## BaHBrCl (Pm, No. 6), -1% isotropic strain within the (001) plane
MACE-MPA-0 (machine-learned potential) results
cell volume per atom: 27.9 Å3/atom

## MgCuNiAl (F$\bar{4}$3m, No. 216), with the lattice vectors of MgPtNiAl
GGA-PBEsol results
calculated band gap E$_g$: 0.00 eV

## Sn$_2$ZrS$_4$Se$_2$ (P3m1, No. 156)
r2SCAN+D3(BJ) results
cell volume per atom: 23.9 Å3/atom

## BaLaIr$_2$Ge$_2$ (P4mm, No. 99)
BEEF-vdW results
cell volume per atom: 24.3 Å3/atom

## Sc$_3$CoPt$_2$ (P4/mmm, No. 123)
LDA+SOC results
total magnetic moment per atom: 0.00 Bohr magnetons per atom

## W$_4$Nb$_2$C$_3$Si$_3$ (P3m1, No. 156)
GGA-PBEsol results
compression modulus: 272 GPa

## wurtzite-derived Mg$_2$SbN$_3$, -1.6% uniaxial deformation along [001]
r²SCAN results
calculated band gap E$_g$: 1.95 eV

## YCoAl$_5$ (P4/mmm, No. 123), +3% strain along [100], no Poisson relaxation
MACE-MPA-0 (machine-learned potential) results
min. optical phonon freq. at Γ (imag. as negative): 133.7 1/cm

## CsNa$_2$I$_3$ (P$\bar{3}$m1, No. 164)
GGA-PBEsol results
min. optical phonon freq. at Γ (imag. as negative): 37.86 1/cm
average high-frequency dielectric constant: 3.326
static refractive index n(0) averaged over directions: 1.824
signed birefringence (n$_ε$ − n$_ω$): 0.031

## Pb$_5$Si$_3$ (Cm, No. 8)
GGA-PBEsol results
near-Fermi-level density of states (DOS, window half-width ≈ 0.2 eV): 0.172 states/eV per atom

## YTiPdCu (F$\bar{4}$3m, No. 216)
optB88-vdW results
calculated band gap E$_g$: 0.00 eV

## TiTaWPt (F$\bar{4}$3m, No. 216)
rSCAN results
near-Fermi-level density of states (DOS, window half-width ≈ 0.2 eV): 0.908 states/eV per atom
average band velocity magnitude at E$_F$: 3.382 10⁵ m/s

## In$_3$Ga$_2$P$_3$Sb$_2$ (R3m, No. 160), +3% uniaxial deformation along [1$\bar{1}$00]
r²SCAN results
cell volume per atom: 27.4 Å3/atom

## Y4SnN2S (P-6m2)
GGA-PBEsol results
remark: without LO-TO splitting
highest optical phonon frequency at Γ: 404 1/cm

## Hf2SnNbSe8 (P3m1)
rVV10 results
cell volume per atom: 25.4 Å3/atom

## Pt2Si (I4/mmm), +1% uniaxial strain along [001]
r²SCAN results
intrinsic resistivity at 300 K: 4.2 uOhm cm
experiment: Pt2Si (I4/mmm): resistivity 35.2 μΩ cm (film, 295 K, four-point probe)

## ZrNb$_2$C$_2$ (R$\bar{3}$m, No. 166)
r²SCAN results
ρ: 7.297 g/cm^3
average distance from each atom to its closest neighbor: 2.217 Å
a-axis length: 3.209 Å
lattice parameter c: 23.04 Å
avg. NN distance at the Zr site (6 neighbors): 2.351 Å

## CdZn5STe4Se (Cm)
rev-vdW-DF2 results
calculated band gap E$_g$: 0.60 eV

## KNa2H2F (Amm2)
MS0 results
calculated band gap E$_g$: 4.26 eV

## NbTiMo$_2$ (F$\bar{4}$3m, No. 216), with the lattice vectors of NbWMo$_2$
r²SCAN results
near-Fermi-level density of states (DOS, window half-width ≈ 0.2 eV): 1.061 states/eV per atom
average band velocity magnitude at E$_F$: 5.248 10⁵ m/s
direction-averaged Drude plasma frequency: 7.551 eV
direction-averaged ρλ: 5.302 10⁻¹⁶ Ω m²

## In5P2As2Sb (Cm), +1.6% uniaxial strain along [100], other dimensions held
HISS+SOC results
calculated lowest direct band-gap energy E$_{dir}$: 0.659 eV
total energy per atom referenced to zero strain: 2.687 meV atom⁻¹
uniaxial stress (tension positive): 1.910 GPa

## CdIn$_2$SnAs$_4$ (I$\bar{4}$2m, No. 121)
rev-vdW-DF2 results
compression modulus: 48 GPa

## titanium trisulphide (TiS$_3$) (Cmcm, No. 63)
GFN1-xTB (tight binding) results
remark: doubtful: it relaxed to a cell whose proportions differ from the given one's by over 8%
cell volume per atom: 16.2 Å3/atom
experiment: TiS3 (P21/m): volume 18.12 Å³/atom (293 K, diffraction)

## PbGe (P3m1, No. 156)
LAK results
calculated band gap E$_g$: 0.00 eV

## TiGeO$_4$ (I$\bar{4}$m2, No. 119)
M06 results
calculated lowest direct band-gap energy E$_{dir}$: 4.778 eV

## VPd$_3$ (Pm$\bar{3}$m, No. 221), +0.8% isotropic strain within the (111) plane
optB88-vdW results
remark: not the ground state
near-Fermi-level density of states (DOS, window half-width ≈ 0.2 eV): 1.246 states/eV per atom
average band velocity magnitude at E$_F$: 2.195 10⁵ m/s
spin polarization near the Fermi level: 85.96 %
max. atomic spin moment m$_s$: 1.396 μ_B
total energy per atom referenced to zero strain: 1.933 meV atom⁻¹
average in-plane normal stress (+ tensile, − compressive): 2.736 GPa

## BiSeO (I4/mmm)
GGA-PBEsol results
remark: doubtful: the gap is so narrow that the bands may be inverted
hole effective mass m$_h$* harmonically averaged over directions: 0.588 m₀

## LiICl$_2$ (R$\bar{3}$m, No. 166)
r²SCAN results
remark: doubtful: it relaxed to a cell whose proportions differ from the given one's by over 8%; without LO-TO splitting
highest optical phonon frequency at Γ: 452 1/cm

## Hf$_3$TaN$_4$ (Pmm2, No. 25)
r²SCAN results
a-axis length: 3.094 Å
length of lattice vector b: 5.455 Å
lattice parameter c: 5.366 Å
ρ: 14.17 g/cm^3
average distance from each atom to its closest neighbor: 2.234 Å
shortest Hf–X distance (X in the first shell): 2.246 Å

## HgPbCl$_6$ (R$\bar{3}$, No. 148), with the lattice vectors of HgSnCl$_6$
GGA-PBEsol results
calculated lowest direct band-gap energy E$_{dir}$: 0.705 eV

## Li$_2$AgPSe$_4$ (I$\bar{4}$2m, No. 121)
r²SCAN results
low-frequency dielectric constant: 8.5

## NbTaW2Si2 (Fmm2)
GGA-PBEsol results
formation energy per atom: -0.40 eV/atom